crystal, space group, system, method, remark, result, experiment
titanium dioxide, P4_2/nmc, -, GW (G0W0 from PBE), -, theoretical band gap 3.79 eV, TiO2 (tetragonal): band gap = 3.1 eV
ordered Sn0.5Si0.5O2, P2_1, (100) plane strained biaxially by -0.8%, MACE-MPA-0 (machine-learned potential), -, average volume per atom 18.3 Å³ per atom, -
MoWGeSi3, Amm2, uniaxial strain ∥ [100]: +2%, DFT-PBE, -, unit cell dimension a 4.696 Å; b 4.591 Å; length of lattice vector c 7.945 Å; density 8.467 g/cc; ⟨dNN⟩ 2.616 Å; shortest Mo nearest-neighbour distance 2.643 Å, -
WRuN2 (tungsten ruthenium nitride), P3m1, -, PET-OMat-S (machine-learned potential), -, lowest zone-center optical phonon frequency (negative if imaginary) 68.23 cm-1, -
ordered GaP0.4As0.6, R3m, -, DFT-PBEsol, -, theoretical minimum direct band gap 0.825 eV, "GaP0.4As0.6 (alloy, F-43m): band gap = 1.91 eV (300 K)"
Sc2InN3 (scandium indium nitride), C2/m, (001) plane strained biaxially by +1.6%, DFT-PBE, -, maximum distance from In to its first-shell neighbors 2.375 Å; strain perpendicular to the (001) plane -1.160 %, -
Tl3SbCl6, Fm-3m, at 6 gigapascals, HSEsol, -, theoretical minimum direct band gap 0.563 eV, -
Ta2WSi6, C222, -, DFT-PBEsol, -, density 9.423 g/cc; ⟨dNN⟩ 2.546 Å; unit cell dimension a 4.699 Å; b 8.215 Å; length of lattice vector c 6.521 Å; average of the 10 shortest interatomic distances from the W site 2.661 Å, -
YFe10Si2 (yttrium iron silicide), Immm, -, DFT-PBE, -, highest spin moment of any atom 2.360 Bohr magnetons, -
ZrSn3S8 (zirconium tin sulfide), C2/m, uniaxial strain ∥ [010]: +1%, MACE-MPA-0+D3(BJ) (machine-learned potential), -, average volume per atom 22.3 Å³ per atom, -
GaYInScN4, P2/m, uniaxial strain ∥ [100]: -0.8%, DFT-PBEsol, -, average volume per atom 12.0 Å³ per atom, -
ordered Sn0.25Ge0.75Se, Pm, -, DFT (LDA), -, theoretical band gap 0.56 eV, -
double perovskite cesium sodium yttrium fluoride, -, -, DFT-HSE06, -, theoretical minimum direct band gap 9.371 eV, -
cesium copper tribromide, C222_1, -, rSCAN, -, theoretical band gap 0.29 eV, "band gap = 1.8 eV (orthorhombic, face-sharing octahedral dimers, powder, 300 K, diffuse reflectance UV-Vis)"
Rb3Y2P3 (rubidium yttrium phosphide), R-3m, -, PET-OMAD-S (machine-learned potential), -, G_VRH 5.57 GPa; Hill-averaged Young's modulus 15.36 GPa; elastic stiffness c11 44.60 GPa; elastic stiffness c12 24.08 GPa; elastic stiffness c13 8.81 GPa; elastic stiffness c33 27.98 GPa, -
In3AlGa2P6 (indium aluminum gallium phosphide), P31m, -, PET-OMat-S (machine-learned potential), -, average volume per atom 23.6 Å³ per atom, -
Sr3Nb2SnO9 (strontium niobium tin oxide), P-3m1, -, SevenNet-l3i5 (machine-learned potential), without LO-TO splitting, top zone-centre optical mode 717 cm-1, -
Zn2SSe, P3m1, P3m1 order with 38% unlike pairs, PBE0@PBE, -, theoretical band gap 3.08 eV, -
Na5H7Se4O18, P-1, "+2.4% biaxial strain in the (010) plane, other dimensions held", DFT-PBEsol, -, energy difference ΔE with respect to the unstrained lattice 2.041 meV/atom; average in-plane stress (tensile positive) 1.481 GPa, -
intermetallic LiZrPt2, Fm-3m, at 2 gigapascals, r2SCAN+rVV10, -, DOS near EF (about ±0.2 eV) 0.438 states/eV per atom; average Fermi velocity 8.148 10⁵ m/s, -
ordered AlTe0.5Se0.5, -, two-dimensional crystal, DFT-r2SCAN, doubtful, ionization potential (IP) 5.71 eV, -
Ca2Zn3O5 (calcium zinc oxide), Immm, -, DFT-PBE, -, maximum distance from O to its first-shell neighbors 2.121 Å, -
rock-salt silicon carbide, Fm-3m, -, rev-vdW-DF2, -, DOS near EF (about ±0.2 eV) 0.147 states/eV per atom; E − E(R-3m) -19.83 meV/atom, -
wurtzite magnesium telluride, P6_3mc, -, PBE0@PBE, -, theoretical band gap 3.97 eV, "band gap = 3.49 eV (β, wurtzite, direct)"
orthorhombic cesium aluminum hydride, -, -, PET-MAD-S 1.6 (machine-learned potential), -, Debye temperature (elastic) 171.2 K, -
intermetallic Fe2PtNi5, P4/mmm, uniaxial strain ∥ [001]: +0.5%, DFT-PBE, -, net spin moment 1.19 μ_B/atom, -
Ag2PdSn, Pm, -, DFT-PBE, -, DOS near EF (about ±0.2 eV) 0.379 states/eV per atom, -
Ga5AlN6 (gallium aluminum nitride), Cm, (001) plane strained biaxially by -1.2%, DFT-PBEsol, -, unit cell dimension a 11.54 Å; b 3.132 Å; length of lattice vector c 7.590 Å; density 5.761 g/cc; ⟨dNN⟩ 1.917 Å; shortest Al nearest-neighbour distance 1.889 Å, -
RhCu3Al8, C2, -, DFT (LDA), -, average volume per atom 14.4 Å³ per atom, -
AgCu2Sb (silver copper antimonide), P3m1, -, PW91, -, DOS near EF (about ±0.4 eV) 0.341 states/eV per atom, -
Na6CSe, P-6m2, -, PET-MAD-S 1.6 (machine-learned potential), -, ΔEf 0.04 eV atom⁻¹, -
ordered W0.5Mo0.5O3, -, "two-dimensional crystal, biaxial strain ε∥ = +1.5%", revTPSS, doubtful, conduction band minimum below the vacuum level 6.76 eV, -